{"compound": "SnSeTe", "space_group": "P3m1", "method": "PBE+D3(BJ)", "atomic volume [Å^3/atom]": 27.1}
{"compound": "Ge2Mg2SeTe3", "space_group": "P4/mmm", "method": "GGA-PBE", "atomic volume [Å^3/atom]": 25.7}
{"compound": "wurtzite InAs", "space_group": "P63mc", "system": "+0.5% biaxial strain in the (11-20) plane", "method": "GFN1-xTB (tight binding)", "atomic volume [Å^3/atom]": 28.2, "expt.": "unstrained InAs (F-43m): volume 27.79 Å³/atom (diffraction)"}
{"compound": "Ge3SiO8", "space_group": "P2/m, #10", "system": "+1% biaxial strain in the (100) plane", "method": "rigid-ion Morse (force field)", "atomic volume [Å^3/atom]": 9.2}
{"compound": "ZrHf3", "space_group": "Pmm2, #25", "system": "at 0.5 GPa", "method": "PET-OMat-S (machine-learned potential)", "atomic volume [Å^3/atom]": 22.5}
{"compound": "arsenopyrite-type OsAsS", "method": "r2SCAN+rVV10", "atomic volume [Å^3/atom]": 16.3}
{"compound": "VNiSi", "space_group": "F-43m", "system": "+4.5% biaxial strain in the (111) plane", "method": "GGA-PBEsol", "atomic volume [Å^3/atom]": 14.0}
{"compound": "LiNaSiH6", "space_group": "F-43m, #216", "method": "PBEsol+D3(BJ)", "atomic volume [Å^3/atom]": 9.0}
{"compound": "WGeSi", "space_group": "I4mm, #107", "system": "-3.6% uniaxial strain along [110]", "method": "PET-OMat-S (machine-learned potential)", "atomic volume [Å^3/atom]": 14.2}
{"compound": "Zn2Sn3MgO6", "space_group": "Pm, #6", "system": "-1% biaxial strain in the (001) plane", "method": "MACE-MPA-0+D3(BJ) (machine-learned potential)", "atomic volume [Å^3/atom]": 15.0}
{"compound": "V2SSe3", "space_group": "P3m1", "method": "PBE+D3(BJ)", "atomic volume [Å^3/atom]": 18.6}
{"compound": "AlLaO3", "space_group": "Imma, #74", "method": "GGA-PBEsol", "atomic volume [Å^3/atom]": 10.8, "expt.": "AlLaO3 (Pm-3m): volume 11.11 Å³/atom (diffraction)"}
{"compound": "MoTiH", "space_group": "Cm, #8", "system": "-2.4% biaxial strain in the (100) plane", "method": "MACE-MPA-0 (machine-learned potential)", "atomic volume [Å^3/atom]": 11.3}
{"compound": "Ti2ZrHfO8", "space_group": "Cm, #8", "system": "-2% uniaxial strain along [010]", "method": "PET-OMAD-S (machine-learned potential)", "atomic volume [Å^3/atom]": 13.0}
{"compound": "Zr2PbBaO6", "space_group": "I4mm, #107", "system": "-0.5% uniaxial strain along [100]", "method": "MACE-MPA-0 (machine-learned potential)", "atomic volume [Å^3/atom]": 15.3}
{"compound": "ScBN2", "space_group": "C2/m, #12", "system": "+1.2% biaxial strain in the (001) plane", "method": "SevenNet-l3i5 (machine-learned potential)", "atomic volume [Å^3/atom]": 9.6}
{"compound": "Sc2BeP2S", "space_group": "P-6m2, #187", "system": "at 3 GPa", "method": "r²SCAN", "atomic volume [Å^3/atom]": 20.5}
{"compound": "GeSiN2O", "space_group": "Cm, #8", "system": "+1.2% uniaxial strain along [001]", "method": "PET-OMAD-S (machine-learned potential)", "atomic volume [Å^3/atom]": 12.9}
{"compound": "SnGe", "space_group": "P3m1, #156", "method": "GGA-PBEsol", "atomic volume [Å^3/atom]": 29.0}
{"compound": "Zn2SeTe", "space_group": "R3m, #160", "method": "r²SCAN", "atomic volume [Å^3/atom]": 25.6}
{"compound": "alpha-Zn3P2", "space_group": "P4_2/nmc, #137", "method": "PET-OMat-S (machine-learned potential)", "atomic volume [Å^3/atom]": 18.8, "expt.": "volume 18.59 Å³/atom (diffraction)"}
{"compound": "InBiOTe", "space_group": "P4/nmm", "method": "PBE+D4", "atomic volume [Å^3/atom]": 24.1}
{"compound": "GaBNP", "space_group": "P-6m2", "system": "at 1 GPa", "method": "PET-OMat-S+D3(BJ) (machine-learned potential)", "atomic volume [Å^3/atom]": 15.0}
{"compound": "zinc-blende ZnS", "space_group": "F-43m, #216", "system": "+1% uniaxial strain along [111]", "method": "LDA", "atomic volume [Å^3/atom]": 18.6, "expt.": "unstrained ZnS (F-43m): volume 20.51 Å³/atom (diffraction)"}